crystal & experiment & method & E_f [eV/atom] \\
\hline
huttonite (ThSiO4) & formation enthalpy -2111 kJ/mol (by oxide melt solution calorimetry) & r2SCAN+rVV10 & -3.67 \\